DFT (PBEsol) gives Al5InSb4As2 (#8) a density of 4.407 g/cm^3, an average nearest-neighbour interatomic distance of 2.565 Å, a cell length a of 15.93 Å, a b of 4.278 Å, a lattice parameter c of 10.20 Å and a cell angle beta (conventional cell) of 106.0 deg. DFT (PBE) gives CsLiS2 (#156) a density of 2.723 g/cm^3, an average nearest-neighbour interatomic distance of 2.677 Å, a cell length a of 4.871 Å, a lattice parameter c of 24.21 Å and a ⟨dNN⟩ (Cs site, 6-fold coordination) of 3.425 Å. DFT (PBE) predicts that In4AlP2Sb3 (#160) has a density of 4.883 g/cm^3, an average nearest-neighbour interatomic distance of 2.652 Å, a cell length a of 4.440 Å, a lattice parameter c of 54.58 Å and a ⟨dNN⟩ (P site, 4-fold coordination) of 2.649 Å. When Sr2CrO4 (I4/mmm) is measured, a = 3.819, c = 12.505 Å (powder XRD). DFT (PBEsol) predicts that alpha-Sr2CrO4 (#139) has a density of 5.462 g/cm^3, an average nearest-neighbour interatomic distance of 2.076 Å, a cell length a of 3.756 Å, a lattice parameter c of 12.55 Å and a ⟨dNN⟩ (Cr site, 6-fold coordination) of 1.909 Å.